Simulation summary

When ordered W<sub>0.5</sub>Mo<sub>0.5</sub> (space group Cmmm) is calculated with DFT (r2SCAN), the resistivity ρ at 300 K is 5 μΩ·cm.

We ran PET-MAD-S 1.6 (machine-learned potential) on HfTi<sub>2</sub>Ru<sub>3</sub>Al<sub>6</sub> intermetallic (space group Imm2) and found that its transverse acoustic velocity v<sub>T</sub> in polycrystalline form is 2.851 km/s and its Debye temperature from elastic constants is 387.9 K.

When chalcopyrite-type ZnSnSb<sub>2</sub> (+0.75% biaxial strain in the (110) plane) is calculated with optB88-vdW, the atomic volume is 33 Å^3/atom.

We ran hybrid DFT (HSE06) on Gd₃RbK₂S₆ (space group C2/m) and found that its transverse acoustic velocity v<sub>T</sub> in polycrystalline form is 2.565 km/s and its Debye temperature from elastic constants is 281.6 K.

We ran hybrid DFT (HSE06) on YGaOSe2 (space group P4/nmm) (on the lattice of YInOSe2) and found that its lowest zone-center optical phonon frequency (negative if imaginary) is -137.2 1/cm.

We ran DFT (r2SCAN) on Zn2STe (space group P-4m2) and found that its atomic volume is 24 Å^3/atom.

We ran DFT (LDA) on CrB-type CaSi (-1% uniaxial strain along [100]) and found that its near-Fermi-level density of states (DOS, window half-width ≈ 0.2 eV) is 0.483 states/eV per atom, its ⟨v<sub>F</sub>⟩ is 3.781 10⁵ m/s, its elastic strain energy is 0.639 meV atom⁻¹ and its longitudinal stress in uniaxial tension (+) or compression (−) is -0.901 GPa.

We ran DFT-PBEsol on InGaAlN3 (space group Pmm2) and found that its polycrystalline P-wave velocity is 7.091 km/s, its transverse acoustic velocity v<sub>T</sub> in polycrystalline form is 3.894 km/s and its Debye temperature from elastic constants is 560.1 K.

When ordered AuIn<sub>0.5</sub>Ga<sub>0.5</sub>Te<sub>2</sub> (space group I-4) (at 8 GPa) is calculated with rev-vdW-DF2, the atomic volume is 29 Å^3/atom.

When coesite (SiO<sub>2</sub>) (+2.4% biaxial strain in the (100) plane, other dimensions held) is calculated with BKS (force field), the elastic strain energy is 12.52 meV atom⁻¹ and the mean in-plane stress (negative in compression) is 7.276 GPa.

When Ti<sub>2</sub>Nb<sub>3</sub>CN<sub>4</sub> (space group P-6m2) is calculated with DFT-PBEsol (remark: without LO-TO splitting), the top zone-centre optical mode is 655 1/cm.

We ran PET-OMat-S (machine-learned potential) on ScRuCo<sub>2</sub>C (scandium ruthenium cobalt carbide) (space group P4/mmm) (-2% biaxial strain in the (001) plane) and found that its lowest zone-center optical phonon frequency (negative if imaginary) is 130.4 1/cm.

We ran DFT (LDA) on Hf<sub>3</sub>As<sub>4</sub> (hafnium arsenide) (space group I-43d) (remark: doubtful: it includes the strain energy of another functional's geometry) and found that its ΔE<sub>f</sub> is -0.9 eV per atom.

We ran DFT-PBEsol on YWN3 (space group Pm) (remark: doubtful) and found that its direction-averaged optical dielectric constant is 9.477 and its orientationally averaged refractive index in the long-wavelength limit is 3.079.

We ran DFT (LDA) on HfS2 (space group R-3m) (+1% uniaxial strain along [0001], other dimensions held) and found that its elastic strain energy is -0.076 meV atom⁻¹ and its longitudinal stress in uniaxial tension (+) or compression (−) is 0.350 GPa.

Experiment gives unstrained HfN (Fm-3m) a band gap of 0 eV (a metal, no gap). When rock-salt HfN (space group Fm-3m) (+1.8% shear strain between [001] and [110]) is calculated with hybrid DFT (HSE06), the calculated band gap is 0.0 eV.

We ran DFT (r2SCAN) on Pd<sub>2</sub>CuSn<sub>4</sub> intermetallic (space group R-3m) (+1.8% shear strain between [0001] and [1-100]) and found that its near-Fermi-level density of states (DOS, window half-width ≈ 0.2 eV) is 0.352 states/eV per atom, its elastic strain energy is 0.795 meV atom⁻¹ and its shear stress is 0.683 GPa.

We ran DFT-PBEsol on CsCuSe (cesium copper selenide) (space group Cmcm) and found that its CBM effective mass is 0.47 m_e.

When SiPtO4 (space group I41md) is calculated with DFT-PBEsol, the ΔE<sub>f</sub> is -1.6 eV per atom.

When GaAlSe3 (space group Cc) is calculated with DFT-PBEsol, the Debye temperature from elastic constants is 245.4 K.

We ran DFT-PBEsol on CsRhSe<sub>2</sub> (cesium rhodium selenide) (space group R-3m) and found that its ΔE<sub>f</sub> is -0.7 eV per atom.

We ran DFT (r2SCAN) on ordered Rb<sub>0.5</sub>K<sub>0.5</sub>O (space group C2/c) (+1.5% uniaxial strain along [001]) and found that its elastic strain energy is 0.428 meV atom⁻¹ and its longitudinal stress in uniaxial tension (+) or compression (−) is 0.455 GPa.

We ran DFT (r2SCAN) on ScAgO (scandium silver oxide) (space group P4/nmm) (remark: without LO-TO splitting) and found that its top zone-centre optical mode is 592 1/cm.

We ran DFT (r2SCAN) on ZnTlAs3O6 (space group R3) and found that its ΔE<sub>f</sub> is -1.2 eV per atom.

When Cs<sub>4</sub>AgAuPAs (space group Cm) is calculated with DFT (r2SCAN), the CBM effective mass is 0.40 m_e.

When HfNbC<sub>2</sub> (hafnium niobium carbide) (space group R-3m) (+3% biaxial strain in the (11-20) plane, other dimensions held) is calculated with hybrid DFT (HSE06) (remark: doubtful: the average over energy may be far from the value at the Fermi level itself, and can even change the other way), the near-Fermi-level density of states (DOS, window half-width ≈ 0.2 eV) is 0.292 states/eV per atom.

When NdScSi (space group I4/mmm) is calculated with PBEsol+U, the near-Fermi-level density of states (DOS, window half-width ≈ 0.2 eV) is 0.809 states/eV per atom, the spin polarisation of the electronic states near the Fermi level is 28.72 % and the maximum local spin moment is 3.223 Bohr magnetons.

When Sb<sub>3</sub>Se<sub>2</sub> (space group R-3m) (-3.6% biaxial strain in the (0001) plane, other dimensions held) is calculated with SevenNet-l3i5 (machine-learned potential), the lowest zone-center optical phonon frequency (negative if imaginary) is 38.85 1/cm.

When Sb3AsNb4O16 (space group P1) is calculated with DFT (r2SCAN), the calculated band gap is 2.6 eV.

When ordered Mg<sub>1.5</sub>Zn<sub>0.5</sub>SiO<sub>4</sub> (space group Cm) is calculated with DFT-PBEsol, the ΔE<sub>f</sub> is -2.5 eV per atom.

When GaB2NAs2 (space group P3m1) is calculated with MS0, the atomic volume is 13 Å^3/atom.

When Ca<sub>2</sub>Ga<sub>3</sub> intermetallic (space group Immm) is calculated with hybrid DFT (HSE06), the ΔE<sub>f</sub> is -0.4 eV per atom.